Band gap, by material and method

### Hg3Se2Cl2 (I213)
| source | value | notes |
|---|---|---|
| experiment | 3.2 eV | - |
| PBE | 1.81 eV | calculated |
| r²SCAN | 2.27 eV | calculated |
| PBEsol | 1.82 eV | calculated |
| HSE06 | 2.89 eV | calculated |
| LDA | 1.71 eV | calculated |

### Pd2Bi (P63/mmc)
| source | value | notes |
|---|---|---|
| experiment | 0 eV | B8_1, a metal, no gap |
| r2SCAN+rVV10 | 0.00 eV | calculated |

### BaGe7P12 (R-3)
| source | value | notes |
|---|---|---|
| experiment | 1.6 eV | powder, diffuse reflectance |
| LDA | 0.97 eV | calculated |
| HSE06 | 1.62 eV | calculated |
| RS-DDH | 1.47 eV | calculated |
| r2SCAN+rVV10 | 1.28 eV | calculated |
| PBEsol | 0.99 eV | calculated |

### defect chalcopyrite ZnGa2Se4
| source | value | notes |
|---|---|---|
| experiment | 2.47 eV | powder, 295 K, diffuse reflectance |
| experiment | 2.2 eV | defect chalcopyrite, 298 K, approximate |
| r²SCAN | 2.04 eV | calculated |
| PBE | 1.39 eV | calculated |
| HSE06 | 2.52 eV | calculated |
| PBE0 | 3.13 eV | calculated |
| PBEsol | 1.45 eV | calculated |